Computed values

Within PET-MAD-S 1.6+D3(BJ) (machine-learned potential), AlBNP (space group No. 187) is found to have a volume of 14.3 A^3/atom.

LiCuTi<sub>4</sub>S<sub>8</sub> (space group No. 216) (+2% [111] uniaxial strain) was studied in PBE, where its volume equals 18.4 A^3/atom.

GeSi<sub>2</sub>O<sub>6</sub> (space group No. 21) was studied in PBEsol, where its volume equals 14.6 A^3/atom.

Within PBEsol+D3(BJ), CsLiAu<sub>2</sub>Cl<sub>6</sub> (space group No. 119) (at 1.5 GPa) is found to have a volume of 25.0 A^3/atom.

TaNbS<sub>5</sub> (space group No. 74) (at 0.5 GPa) was studied in PBE, where its volume equals 24.7 A^3/atom.

MgAu<sub>3</sub> (space group No. 221) was studied in SCAN, where its volume equals 16.7 A^3/atom. When MgAu3 (Cmcm) is measured, the volume is 16.92 Å³/atom (diffraction).

Within PBEsol, Cs<sub>2</sub>Sn<sub>2</sub>Cl<sub>3</sub>Br<sub>3</sub> (space group No. 99) is found to have a volume of 36.3 A^3/atom.

Within GFN1-xTB (tight binding), In<sub>2</sub>PAs (space group No. 8) is found to have a volume of 27.2 A^3/atom.

Within PBEsol, TiSi (space group Cmmm) is found to have a volume of 14.2 A^3/atom.

rock-salt TiN (-3% [001] uniaxial strain) was studied in PET-OMAD-S (machine-learned potential), where its volume equals 9.1 A^3/atom. As measured, unstrained TiN (Fm-3m) has a volume of 9.51 Å³/atom (diffraction).

Hg<sub>2</sub>TeO<sub>3</sub> (space group No. 28) (at 0.5 GPa) was studied in r2SCAN+D3(BJ), where its volume equals 19.2 A^3/atom. When Hg2TeO3 (Pma2) at ambient pressure is measured, the volume is 19.69 Å³/atom (diffraction).

In<sub>2</sub>GaN<sub>3</sub> (space group No. 6) was studied in PET-MAD-S 1.6 (machine-learned potential), where its volume equals 14.1 A^3/atom.

PtLiSi (space group No. 216) ((001) in-plane biaxial strain of +3%) was studied in PBEsol, where its volume equals 15.5 A^3/atom.

GeTeS4 (space group Cmmm) was studied in PBEsol, where its volume equals 22.2 A^3/atom.

Within rev-vdW-DF2, PbSnS<sub>2</sub> (space group No. 99) (remark: doubtful) is found to have a volume of 25.5 A^3/atom.

Within SevenNet-0 (machine-learned potential), BaSrNbTiO<sub>6</sub> (space group No. 99) is found to have a volume of 13.4 A^3/atom.

Cu<sub>4</sub>VO<sub>4</sub> (space group No. 82) was studied in LDA, where its volume equals 10.6 A^3/atom.

Within PBEsol, PbZnTe<sub>2</sub> (space group No. 166) (at 4 GPa) is found to have a volume of 25.7 A^3/atom.

hcp Cu (space group P63/mmc) was studied in GFN1-xTB (tight binding), where its volume equals 14.0 A^3/atom. Measurements on Cu (Fm-3m) find a volume of 11.81 Å³/atom (diffraction).

Na2YAuCl6 (space group Fm-3m) (at 6 GPa) was studied in PET-OMat-S (machine-learned potential), where its volume equals 26.0 A^3/atom.

Within PET-OMat-S (machine-learned potential), Co<sub>3</sub>NiSi<sub>8</sub> (space group No. 12) (+1% [100] uniaxial strain) is found to have a volume of 12.9 A^3/atom.

Lu2Sn2O7 (space group Fd-3m) was studied in MACE-MPA-0 (machine-learned potential), where its volume equals 12.5 A^3/atom.

CdZnO<sub>2</sub> (space group No. 187) was studied in r2SCAN, where its volume equals 13.7 A^3/atom.

Within SevenNet-0 (machine-learned potential), c-ZrO<sub>2</sub> is found to have a volume of 11.4 A^3/atom. In experiments on ZrO2 (Fm-3m), the volume is 10.99 Å³/atom (diffraction).